Computed values

DFT-PBEsol predicts that TaNb3P4 (space group C2, #5) (-3% biaxial strain in the (001) plane) (remark: without LO-TO splitting) has a highest phonon wavenumber at q = 0 (without LO–TO splitting) of 462 cm^-1.
DFT-PBEsol predicts that chalcopyrite MgSiP2 (+1.6% uniaxial strain along [001], other dimensions held) has a lowest zone-centre optic mode frequency (negative when imaginary) of 116.8 cm^-1.
DFT-PBEsol gives W3GeSi5 (space group Cm, #8) (-1.5% uniaxial strain along [010]) a cell volume per atom of 13.5 Å^3/atom.
rSCAN gives alpha-Ta an elastic stiffness constant C44 of 72.66 GPa. Measurements on it find a C44 of 82 GPa (bcc, 300 K, adiabatic).
DFT-PBEsol predicts that Sn2SeO3 (space group R-3m, #166) has a cell volume per atom of 17.0 Å^3/atom.
DFT (r2SCAN) gives hexagonal CdTe a cell volume per atom of 35.3 Å^3/atom. In experiments on CdTe (F-43m), the volume is 34.01 Å³/atom (diffraction).
MACE-MPA-0 (machine-learned potential) predicts that Ge5Si3C2 (space group R3m, #160) (-1.5% biaxial strain in the (0001) plane) has a cell volume per atom of 17.3 Å^3/atom.
PET-OMat-S (machine-learned potential) predicts that Ni3RhAl4 (space group Im-3m, #229) has a G_VRH of 55.44 GPa, a VRH-averaged elastic modulus E of 149.4 GPa, an elastic stiffness constant C11 of 186.6 GPa, an elastic stiffness constant C12 of 152.0 GPa, an elastic stiffness constant C44 of 114.4 GPa and a Poisson's ratio from the Hill-averaged bulk and shear moduli of 0.348.
SevenNet-0+D3(BJ) (machine-learned potential) predicts that Bi2TeSe (space group P3m1, #156) has a ΔE_f of -0.29 eV atom⁻¹.
PET-OMAD-S (machine-learned potential) gives Ga5P4As (space group R3m, #160) (+1.5% shear strain between [0001] and [1-100]) a total energy per atom referenced to zero strain of 0.576 meV/atom and a shear stress of 0.583 GPa.
DFT-PBE predicts that CrAl5 (space group P6322, #182) (+1.5% biaxial strain in the (0001) plane, other dimensions held) has a nearest-neighbor distance averaged over all atoms of 2.726 Å, a shortest Cr nearest-neighbour distance of 2.719 Å and a longest Cr bond length in the first coordination shell of 2.830 Å.
PBE+D3(BJ) predicts that wurtzite BN has a theoretical direct band gap of 8.303 eV. Experimentally, BN (hexagonal (h-BN), P63/mmc) has a smallest direct gap of 6.4 eV (film, 300 K, photocurrent spectroscopy).
PBE+D3(BJ) gives ZrSe3 (space group P21/m, #11) (-1% uniaxial strain along [010]) a density of states N(E) averaged over approximately E_F ± 0.2 eV of 0.126 states/eV per atom, a total energy per atom referenced to zero strain of 1.034 meV/atom and a uniaxial normal stress (compression negative) of -1.133 GPa.
r2SCAN+D3(BJ) predicts that Sb2S3 (space group R-3m, #166) (+2.4% biaxial strain in the (0001) plane) has a cell volume per atom of 24.7 Å^3/atom. As measured, unstrained Sb2S3 (Pnma) has a volume of 24.36 Å³/atom (diffraction).
DFT-PBE predicts that Li2SnTeO6 (space group R3, #146) (remark: doubtful) has a hole conductivity effective mass (directional harmonic mean) of 2.586 m₀.
DFT (LDA) predicts that MgCd2PbO4 (space group Amm2, #38) (remark: doubtful: it includes the strain energy of another functional's geometry) has a ΔE_f of -1.54 eV atom⁻¹.
DFT-PBEsol predicts that SnO2 (space group P3121, #152) has a relative energy E_rel (reference: P3221 structure) of 0.01 meV/atom.
DFT-PBEsol predicts that spinel ZnMn2O4 (+1.2% uniaxial strain along [001]) (remark: not the ground state) has a cell parameter a of 5.675 Å, a c of 9.403 Å, a mass density of 5.248 g/cm3, a nearest-neighbor distance averaged over all atoms of 1.925 Å, a shortest O nearest-neighbour distance of 1.917 Å and a longest O bond length in the first coordination shell of 1.975 Å. In experiments on unstrained ZnMn2O4 (hetaerolite, I41/amd), the density is 5.18 g/cm³. In experiments on unstrained ZnMn2O4 (spinel, I41/amd), a = 8.087 Å (face-centred spinel cell).
DFT (r2SCAN) predicts that WRuIrCo (space group Pmmm, #47) (on the lattice of NbRuIrCo) has a nearest-neighbor distance averaged over all atoms of 2.673 Å and an average nearest-neighbor distance at the 12-coordinate W site of 2.691 Å.
DFT-PBEsol predicts that cubic perovskite CsCaF3 (space group Pm-3m) has a mass density of 4.201 g/cm3, a nearest-neighbor distance averaged over all atoms of 2.434 Å, a cell parameter a of 4.496 Å and an average nearest-neighbor distance at the 6-coordinate Ca site of 2.248 Å. In experiments on it, a = 4.52 Å (perovskite).
BKS (force field) predicts that SiO2 (space group Pna21, #33) (+1.6% uniaxial strain along [001]) (remark: doubtful: this method may have relaxed the cell to another structure than the given one; without LO-TO splitting) has a highest phonon wavenumber at q = 0 (without LO–TO splitting) of 1256 cm^-1. When unstrained SiO2 (rutile (stishovite), P42/mnm) is measured, the highest zone-centre phonon is 967 cm⁻¹ (Raman scattering).
HSE06@PBE predicts that NaLiO (space group P63/mmc, #194) has a theoretical bandgap of 4.47 eV.
DFT (r2SCAN) gives Yb2SO (space group P4/mmm, #123) (+1% biaxial strain in the (001) plane) a total energy per atom referenced to zero strain of 2.447 meV/atom and an average in-plane stress (tensile positive) of 2.162 GPa.
DFT-PBEsol gives Ag4FCl3 (space group P4/mmm, #123) (+0.5% biaxial strain in the (110) plane) a lattice strain perpendicular to the (110) planes of -0.594 %.